Simulation summary

| Crystal | Space group | System | Theory | Remark | Result | observed |
|---|---|---|---|---|---|---|
| TaW2Mo | - | slab cut parallel to the (010) plane, slab thickness of about 11 Å, indexed in the ordered cell, Mo atoms nearest the surface replaced with Ru | GGA-PBEsol | - | mean distance to the closest neighbouring atom 2.688 Å; geometric thickness (center to center of the outermost atoms) 9.010 Å; dNN between a substituted site and the rest of the film 2.591 Å | - |
| Lu2Pt | Pnma | (001) surface, 12.7 Å film | N12 | - | work function φ 2.67 eV | - |
| Mo3ReS5Se3 | Cm, no. 8 | point defect Va_S^{×} (site 1 of 5), vs. pure elements, 24 atoms/cell | MS-PBEl | doubtful: it includes the strain energy of another functional's geometry | E_form 2.78 eV | - |
| WRh2 | Fmmm, no. 69 | - | SOGGA11 | - | DOS near EF (about ±0.4 eV) 0.783 states/eV per atom | - |
| silver indium selenide | R-3m, no. 166 | point defect Cu_Ag, sublattice concentration 1/7 | vdW-DF | - | DOS near EF (about ±0.4 eV) 0.369 states/eV per atom | - |
| Cs2CaCl2I2 | I4/mmm, no. 139 | (100) slab, 8.1 Å slab | GGA-PBEsol | - | ionisation energy 5.21 eV | - |
| Ba2SrCd6N6 | P-31m, no. 162 | - | PET-MAD-S 1.6 (machine-learned potential) | - | ΔHf -0.11 eV/atom | - |
| Y3Sc7 | C2/m, no. 12 | (010) slab, 4.7 Å slab | r²SCAN | - | work function φ 2.69 eV | - |
| Sc2AuAl3 | R-3m, no. 166 | point defect Al_Sc^{×}, vs. pure elements, 24 atoms/cell | HSE | doubtful: it includes the strain energy of another functional's geometry | E_form 1.69 eV | - |
| cadmium stannate | Pbam, no. 55 | point defect As_Cd, sublattice concentration 1/8 | r²SCAN | doubtful | energy of substitution 2.12 eV | - |
| L12 TiCo3 | Pm-3m | Pd substituting for Co, 1 in 24 | MACE-MPA-0 (machine-learned potential) | - | energy of substitution -0.14 eV | - |
| MnNiS4 | - | sheet | HSE | doubtful | calculated largest spacing between adjacent energy levels near the Fermi level 0.825 eV; calculated highest occupied to lowest unoccupied eigenvalue gap 0.825 eV | - |
| Co4Pt5Ni | P4/mmm, no. 123 | point defect Mn_Co (site 2 of 2), 25% Mn doping | HSE | - | DOS near EF (about ±0.4 eV) 0.378 states/eV per atom; spin polarization near the Fermi level -40.47 %; net magnetic moment of the simulation cell (spin only) 13.73 μ_B; largest local magnetic moment (spin contribution) 4.322 μ_B | - |
| In2Ga6Se7S | Cm | sheet, 1 layer | rVV10 | - | cleaving energy 0.32 J/m² | - |
| ZrTa2NbN4 | P-6m2 | - | r²SCAN+D3(BJ)-ATM | - | DOS near EF (about ±0.4 eV) 0.241 states/eV per atom | - |
| MgAgCl3 | P-31m, no. 162 | (10-10) slab, 5.7 Å slab | HSE | - | ionisation energy 8.29 eV | - |
| rhombohedral perovskite LaCuO3 | - | - | r²SCAN | - | a-axis lattice constant 5.484 Å; lattice parameter c 13.18 Å | a = 5.499, c = 13.217 Å (diffraction) |
| Ca3RuFe2O9 | P-3m1, no. 164 | - | OFR2 | - | magnetic moment per atom 0.66 Bohr magnetons per atom | - |
| alpha-Ga2O3 | R-3c | W substituting for Ga, 1 in 16 | rev-vdW-DF2 | doubtful: it includes the strain energy of another functional's geometry | energy of substitution 3.15 eV | - |
| BaGa2Si2 | Cmcm, no. 63 | - | SevenNet-l3i5 (machine-learned potential) | - | atomic volume 23.7 Å³ per atom | - |
| TiSn3S6Se2 | P3m1, no. 156 | - | HSE06+D3(BJ) | - | calculated largest spacing between adjacent energy levels near the Fermi level 1.030 eV; calculated highest occupied to lowest unoccupied eigenvalue gap 1.030 eV | - |
| Cu2GaAlO4 | Imm2, no. 44 | point defect Pb_Cu (site 2 of 3), sublattice concentration 1/8 | r²SCAN | - | energy of substitution 1.46 eV | - |
| PdPt2Sb2 | R-3m, no. 166 | point defect In_Sb, sublattice concentration 1/14 | PET-OMAD-S (machine-learned potential) | - | energy of substitution 0.25 eV | - |
| RhCuAl2 | Fm-3m, no. 225 | point defect Si_Al, sublattice concentration 1/16 | r²SCAN+SOC | - | energy of substitution 0.85 eV | - |
| Hf2ZrRh | P4/mmm, no. 123 | point defect Zr_i^{×}, 32-atom host supercell | r²SCAN | - | DOS near EF (about ±0.4 eV) 0.894 states/eV per atom | - |
| Pt5NiCu4 | P4/mmm, no. 123 | - | PBEsol+DMFT | - | calculated band gap Eg 0.00 eV | - |
| germanium disulfide | P42/nmc, no. 137 | - | r²SCAN | - | calculated largest spacing between adjacent energy levels near the Fermi level 1.599 eV; calculated highest occupied to lowest unoccupied eigenvalue gap 1.599 eV | GeS2 (amorphous): optical gap 3.15 eV |
| Mg2Pd5Ag3Au2 | Cm | - | EAM (force field) | - | transverse acoustic velocity vT in polycrystalline form 1.639 km/s; Debye temperature (elastic) 216.4 K | - |
| YHSe2 | - | point defect Va_Se^{×} (4-fold site) in a sheet, 32-atom host supercell | LDA | - | net magnetic moment of the simulation cell (spin only) 0.000 μ_B; largest local magnetic moment (spin contribution) 0.000 μ_B | - |
| Rb2MoBr5I | I4mm, no. 107 | point defect I_Br^{×} (5-fold site), 36-atom host supercell | r²SCAN+rVV10 | - | DOS near EF (about ±0.4 eV) 0.386 states/eV per atom; spin polarization near the Fermi level 96.46 %; net magnetic moment of the simulation cell (spin only) 8 μ_B; largest local magnetic moment (spin contribution) 1.722 μ_B | - |
| Pb3Sn2Se5 | R-3m | (11-20) surface, 4.3 Å film | HSE12 | - | ionisation energy 5.14 eV | - |
| NaLa2RuO6 | P21/c | Li substituting for Na, 1 in 4 | r²SCAN | not the ground state | net magnetic moment of the simulation cell (spin only) 12 μ_B; largest local magnetic moment (spin contribution) 1.759 μ_B | - |